## ordered In0.5Al0.5As0.5Sb0.5(11-20) in R3m, rhombohedral, film thickness 7.9 Å
WC results
density of states N(E) averaged over approximately EF ± 0.2 eV: 0.268 states/eV per atom

## Mg2PtAg in P4/mmm, (110) surface, 8.8 Å film
MACE-MPA-0 (machine-learned potential) results
surface energy per unit area: 0.9 J m⁻²

## MgCr2O4 (magnesium chromite) in I41/amd, tetragonal, Mg-site Zn, 1 out of 4
LAK results
computed width of the largest electronic gap close to EF: 2.752 eV
computed E_gap (HOMO-LUMO): 2.752 eV
measured: MgCr2O4 (Fd-3m): band gap = 3.1 eV (nanostructure)

## PrYH6 in P4/mmm, tetragonal
DFT (PBEsol) results
maximum site-projected spin moment: 2.027 μB

## layered hexagonal aluminum nitride(10-10), film thickness 14.3 Å
DFT (PBEsol) results
E_vac − E_VBM: 4.7 eV
measured: AlN (P63mc): ionisation energy = 9.5 eV (air-exposed epitaxial film, unchanged after sputter and anneal, synchrotron ARUPS)

## Li6ZnCl8 in Fm-3m, cubic, neutral Zn on the Li site, 30-atom supercell, elemental reference states
SevenNet-0 (machine-learned potential) results
defect formation enthalpy ΔHf: 2.2 eV

## Fe2CoPd(110) in P4/mmm, tetragonal, film thickness 7.8 Å
DFT (PBE) results
surface energy per unit area: 2.0 J m⁻²

## Cd2Mn3O8 in P63mc
B3LYP results
computed width of the largest electronic gap close to EF: 2.608 eV
computed E_gap (HOMO-LUMO): 2.608 eV
maximum site-projected spin moment: 2.935 μB

## CuAu-type NiPt(110), film thickness 9.5 Å
DFT (PBEsol) results
magnetic moment per atom: 0.6 μB/atom

## ScAlN2 in P4/mmm, (110) surface, 8.7 Å film
hybrid DFT (HSE06) results
electron affinity χ: 1.8 eV

## LaFeSi in P4/nmm, tetragonal, neutral La on the Fe site, 24-atom simulation cell
DFT (PBE) results
density of states N(E) averaged over approximately EF ± 0.4 eV: 0.845 states/eV per atom
spin polarization near the Fermi level: -5.34 %
total spin magnetic moment of the cell: 1.762 μB
maximum site-projected spin moment: 0.735 μB

## OsSbSe(010) in P21/c, monoclinic, film thickness 6.3 Å
DFT (PBE) results
E_vac − E_VBM: 4.7 eV

## PbSnO2(110) in Imma, orthorhombic, film thickness 3.9 Å
HSE06@PBE results
computed lowest direct band-gap energy E_dir: 2.469 eV

## ordered Ge0.5Si0.5O2(010) in Cmmm, orthorhombic, film thickness 6.2 Å
DFT (PBE) results
surface energy per unit area: 0.7 J m⁻²

## IrPd2NiGe2 in P21/m
DFT (PBE) results
density of states N(E) averaged over approximately EF ± 0.4 eV: 0.394 states/eV per atom

## rutile vanadium dioxide(100), film thickness 11.4 Å
DFT (PBEsol) results
remark: doubtful
E_vac − EF: 5.7 eV
measured: VO2 (P21/c): work function = 4.81 eV